Calculated properties

LC-ωPBE run on Cs2Cd3Te4 [No. 72], on the r2SCAN+rVV10 structure finished: computed direct gap Eg^dir = 6.87 eV [experiment: band gap = 2.45 eV (direct)]
r2SCAN run on Tl3TaS4 [No. 217] finished: computed direct gap Eg^dir = 2.97 eV [experiment: band gap = 2.6 eV]
B3LYP run on CABB [No. 225], on the r2SCAN+rVV10 structure finished: computed direct gap Eg^dir = 3.55 eV [experiment: Cs2AgBiBr6 (Fm-3m): smallest direct gap = 2.5 eV (film, optical absorption)]
PBE+D3 run on alpha-tungsten(VI) chloride finished: computed direct gap Eg^dir = 1.72 eV
CAM-B3LYP run on zinc-blende BeSe [F-43m], on the r2SCAN structure finished: computed direct gap Eg^dir = 8.30 eV [experiment: smallest direct gap = 5.5 eV (zincblende, direct gap at zone centre)]
r2SCANh run on IrSb3 [Im-3], on the r2SCAN structure finished: computed direct gap Eg^dir = 0.75 eV
CAM-B3LYP run on chalcopyrite zinc tin diarsenide, on the r2SCAN+rVV10 structure finished: computed direct gap Eg^dir = 2.85 eV [experiment: band gap = 0.75 eV]
PBE0 run on Ga4SnS7 [Pc], on the r2SCAN structure finished: computed direct gap Eg^dir = 4.14 eV [experiment: band gap = 3.1 eV]
HSE06 run on vacancy-ordered double perovskite cesium tin(IV) bromide finished: computed direct gap Eg^dir = 2.75 eV
BLYP run on gadolinium calcium oxoborate [No. 8] finished: computed direct gap Eg^dir = 3.05 eV
HSE06+D3 run on Cs2ZnGe3S8 [No. 14] (remark: it relaxed far from the starting structure) finished: computed direct gap Eg^dir = 3.27 eV
G0W0 from r2SCAN, plus r2SCAN's shift by spin-orbit coupling run on Ba6BiB3S12 [P21/c], on the r2SCAN+rVV10 structure finished: computed direct gap Eg^dir = 3.69 eV
vdW-DF2 run on zirconium tungstate [No. 198] finished: computed direct gap Eg^dir = 3.63 eV [experiment: band gap = 4.0 eV (powder)]
optB86b-vdW run on CsMnBr3 [P63/mmc] finished: computed direct gap Eg^dir = 2.00 eV
r2SCANh run on LiSrBO3 [No. 14], on the r2SCAN structure finished: computed direct gap Eg^dir = 6.27 eV
rev-vdW-DF2 run on diamond cubic elemental silicon [No. 227] finished: computed direct gap Eg^dir = 2.59 eV [experiment: smallest direct gap = 3.48 eV]
PBE0 run on Mn2Mo3O8 [P63mc] finished: computed direct gap Eg^dir = 3.44 eV
r2SCAN+D4 run on Ba3P3O10Cl [No. 29] finished: computed direct gap Eg^dir = 6.08 eV
HSE06 run on Hg3AsS4Br [P63mc] finished: computed direct gap Eg^dir = 2.69 eV
HSE06 run on melilite-type Sr2CdGe2OS6 finished: computed direct gap Eg^dir = 3.65 eV [experiment: band gap = 3.13 eV (powder, 295 K, diffuse reflectance)]
r2SCAN0 run on Ca12Al14O33 [I-4] finished: computed direct gap Eg^dir = 4.08 eV [experiment: Ca12Al14O33 (I-43d): band gap = 7.0 eV (stoichiometric insulating C12A7, approximate)]
QSGW run on wolframite InTaO4 [P2/c], on the r2SCAN structure finished: computed direct gap Eg^dir = 7.10 eV
G0W0 from PBE run on bismite (bismuth trioxide), on the r2SCAN structure finished: computed direct gap Eg^dir = 3.54 eV [experiment: Bi2O3 (β, tetragonal, P-421c): band gap = 2.58 eV]
rVV10 run on CaMg2Bi2 [No. 164] finished: computed direct gap Eg^dir = 0.43 eV
DD-r2SCANH with spin-orbit coupling run on cadmium(II) chloride [No. 166], on the r2SCAN+rVV10 structure finished: computed direct gap Eg^dir = 6.65 eV [experiment: band gap = 6.4 eV (single crystal, near-normal-incidence reflectance)]
RPBE run on SnGeS3 [No. 14] (remark: it relaxed far from the starting structure) finished: computed direct gap Eg^dir = 1.97 eV [experiment: band gap = 2.23 eV]
r2SCAN0 run on NaCeP2Se6 [No. 14], on the r2SCAN+rVV10 structure finished: computed direct gap Eg^dir = 3.82 eV
G0W0 from r2SCAN run on SrBi2O6 [No. 162], on the r2SCAN structure finished: computed direct gap Eg^dir = 3.33 eV
B3LYP run on PbFCl-type bismuthyl bromide, on the r2SCAN+rVV10 structure (remark: it relaxed far from the starting structure) finished: computed direct gap Eg^dir = 3.70 eV [experiment: smallest direct gap = 3.0 eV (293 K, optical absorption)]
B3LYP run on Hg7InS6Cl5 [No. 2] (remark: it relaxed far from the starting structure) finished: computed direct gap Eg^dir = 2.65 eV
r2SCANh run on yttrium vanadate [No. 141], on the r2SCAN structure finished: computed direct gap Eg^dir = 4.20 eV [experiment: band gap = 3.5 eV]
HISS run on Na3Sn2ClF6 [R-3c], on the r2SCAN structure finished: computed direct gap Eg^dir = 4.86 eV